At the B3LYP level, NaVSi2O6 (C2/c) shows a computed minimum direct band gap of 3.43 eV. At the PBEsol level, Cs2Ag2TiS4 (P4_2/mcm, tetragonal) shows a computed minimum direct band gap of 1.84 eV. At the HSEsol level, B1 cadmium monoxide shows a computed minimum direct band gap of 2.41 eV. In the lab, CdO (Fm-3m) shows a smallest direct gap of 2.29 eV (polycrystal, optical, degenerate n-type, annealed at 1000 C, Burstein shifted, photocurrent spectroscopy). At the LC-ωPBE level, chalcopyrite ZnSnAs2 (I-42d) (on the r2SCAN+rVV10 structure) shows a computed minimum direct band gap of 4.85 eV. In experiments on it, the band gap is 0.73 eV (chalcopyrite, at Γ). According to HISS, Sr2(VO)3(SeO3)5 (Pnma, orthorhombic) (DFT+U geometry obtained with the r2SCAN functional) has a computed minimum direct band gap of 5.22 eV. At the HSE06 level, Sr(NO3)2 (Pa-3) shows a computed minimum direct band gap of 5.98 eV. According to r2SCANh, orthorhombic silicon monophosphide has a computed minimum direct band gap of 2.27 eV. When it is measured, the band gap is 1.71 eV. According to r2SCAN0, Ba3InS4Cl (I4/mcm, tetragonal) (based on the r²SCAN-rVV10 crystal structure) has a computed minimum direct band gap of 4.99 eV.